Simulation summary

At the hybrid DFT (HSE06) level, Rb₂CaMgSb₂ (P4̄m2) (-1% uniaxial strain along [001]) (remark: doubtful) shows a directionally averaged hole effective mass (harmonic mean) of 0.804 mₑ.
At the r²SCAN+D3(BJ) level, C₈H₁₆N₂O₈S₂ (P1̄) (-1% uniaxial strain along [001]) (remark: doubtful) shows a directionally averaged hole effective mass (harmonic mean) of 7.169 mₑ.
According to DFT (PBEsol), Sn2SiGeO8 (Pmma) has a directionally averaged hole effective mass (harmonic mean) of 1.395 mₑ.
In experiments on WS2 (single layer, P63/mmc), the hole mass is 0.39 m_e (monolayer, film, 300 K, parabolic fit of ARPES bands). According to r²SCAN+D3(BJ), tungsten disulfide (P6̄m2) has a directionally averaged hole effective mass (harmonic mean) of 0.704 mₑ.
At the BEEF-vdW level, AlGeTaO₆ (P4₂nm) (+1% uniaxial strain along [001]) shows a directionally averaged hole effective mass (harmonic mean) of 1.683 mₑ.
According to DFT (PBEsol), B₈P₆SbAs (Amm2) (-3.6% uniaxial strain along [001]) has a directionally averaged hole effective mass (harmonic mean) of 0.418 mₑ, a strain energy per atom of 14.08 meV/atom and a stress along the uniaxial loading direction (positive for tension) of -9.773 GPa.
According to r²SCAN+rVV10, rhombohedral bismuth ferrite (+1.8% shear strain between [1-100] and [11-20]) (remark: doubtful) has a directionally averaged hole effective mass (harmonic mean) of 3.394 mₑ.
According to hybrid DFT (HSE06), K₂H₂Te (C2/c) (remark: doubtful) has a directionally averaged hole effective mass (harmonic mean) of 4.720 mₑ.
At the PBEsol+D3(BJ) level, Ga₄Al₂P₃As₃ (Pm) (+3.6% uniaxial strain along [100], other dimensions held) shows a directionally averaged hole effective mass (harmonic mean) of 0.165 mₑ.
According to DFT (r2SCAN), CdZnTe₂ (Pna2₁) (-1.2% uniaxial strain along [001]) has a directionally averaged hole effective mass (harmonic mean) of 0.241 mₑ, a strain energy per atom of 1.125 meV/atom and a stress along the uniaxial loading direction (positive for tension) of -0.855 GPa.
According to DFT (PBEsol), Mg₄Zn₃O₇ (R3̄m) has a directionally averaged hole effective mass (harmonic mean) of 1.191 mₑ.
At the rVV10 level, C₁₀H₁₀Br₄N₂Pt (C2/m) (on the lattice of C10H10Cl4N2Pt) (remark: doubtful) shows a directionally averaged hole effective mass (harmonic mean) of 1.908 mₑ.
At the HLE17 level, PbZn₃S₂Se₂ (Cmm2) shows a directionally averaged hole effective mass (harmonic mean) of 1.018 mₑ.
According to DFT (r2SCAN), AsInPbCl6 (P312) has a directionally averaged hole effective mass (harmonic mean) of 0.544 mₑ.
At the AK13 level, AsSI (P-1) shows a directionally averaged hole effective mass (harmonic mean) of 1.076 mₑ.
At the DFT (PBEsol) level, Rb₂Hg₃Pb₂S₈ (P1̄) shows a directionally averaged hole effective mass (harmonic mean) of 0.921 mₑ, a modulus of rigidity (Hill average) of 7.57 GPa, a Young's modulus (Voigt–Reuss–Hill average) of 19.99 GPa, a Poisson's ratio (Voigt–Reuss–Hill average) of 0.320 and a vL (polycrystal) of 2.252 km/s.
According to DFT (PBEsol), Cu₂HgZrS₂Te₂ (C2) (-2.25% uniaxial strain along [001]) has a directionally averaged hole effective mass (harmonic mean) of 0.565 mₑ.
At the DFT-LDA level, Ga₅Al₃Se₅S₃ (P3m1) (at 4.5 GPa) shows a directionally averaged hole effective mass (harmonic mean) of 0.340 mₑ.
According to r²SCAN-L, ZrSn2O6 (P-31m) (remark: doubtful) has a directionally averaged hole effective mass (harmonic mean) of 1.377 mₑ.
According to DFT (PBEsol), MgLi₂SiS₂Se₂ (C2) has a directionally averaged hole effective mass (harmonic mean) of 1.335 mₑ, a modulus of rigidity (Hill average) of 16.45 GPa, a Young's modulus (Voigt–Reuss–Hill average) of 43.63 GPa, a Poisson's ratio (Voigt–Reuss–Hill average) of 0.326 and a vL (polycrystal) of 4.766 km/s.
According to DFT (r2SCAN), Au₂HgSiS₃Se (Cm) has a directionally averaged hole effective mass (harmonic mean) of 0.455 mₑ and a median optical transition energy of 4.778 eV.
As measured, unstrained SnSe (orthorhombic, distorted NaCl, Pnma) has a hole mass of 0.15 m_e. At the rev-vdW-DF2 level, alpha-tin selenide (+2.25% shear strain between [100] and [001]) shows a directionally averaged hole effective mass (harmonic mean) of 0.263 mₑ, a strain energy per atom of 0.614 meV/atom and a shear stress of 0.319 GPa.
At the optB88-vdW level, CaZn₂O₃ (Immm) shows a directionally averaged hole effective mass (harmonic mean) of 1.167 mₑ, a modulus of rigidity (Hill average) of 51.91 GPa, a Young's modulus (Voigt–Reuss–Hill average) of 137.3 GPa, a Poisson's ratio (Voigt–Reuss–Hill average) of 0.323 and a vL (polycrystal) of 6.199 km/s.
At the SCAN level, K₄ThS₄ (C2/m) (remark: doubtful) shows a directionally averaged hole effective mass (harmonic mean) of 1.890 mₑ.
At the GLLB-SC level, ZnAl2O4 spinel (Fd-3m) (+4.5% shear strain between [001] and [110]) shows a directionally averaged hole effective mass (harmonic mean) of 1.004 mₑ.
According to TASK, C₁₄H₈Se₂ (P2₁/c) (-1% biaxial strain in the (100) plane) has a directionally averaged hole effective mass (harmonic mean) of 3.469 mₑ.
When unstrained ZnTe (phase not stated) is measured, the hole mass is 0.6 m_e (300 K, zincblende and wurtzite not distinguished). According to DFT (PBEsol), ZnTe (P6422) (-3.6% biaxial strain in the (11-20) plane, other dimensions held) has a directionally averaged hole effective mass (harmonic mean) of 0.137 mₑ, a strain energy per atom of 30.79 meV/atom and a mean biaxial stress (tension positive) of -5.749 GPa.
At the GLLB-SC level, BeGeN₂ (I4̄2d) shows a directionally averaged hole effective mass (harmonic mean) of 0.573 mₑ.
At the r²SCAN+D4+SOC level, C₁₀H₆Te₂ (P1̄) (-2.4% biaxial strain in the (001) plane) shows a directionally averaged hole effective mass (harmonic mean) of 1.710 mₑ.
At the rev-vdW-DF2 level, CuAsO₄ (C2/m) shows a directionally averaged hole effective mass (harmonic mean) of 4.374 mₑ.
At the MS2 level, Ge4RuP4 (P1) shows a directionally averaged hole effective mass (harmonic mean) of 1.247 mₑ.
According to TASK, CaNbVO₆ (Cm) (remark: doubtful) has a directionally averaged hole effective mass (harmonic mean) of 4.494 mₑ.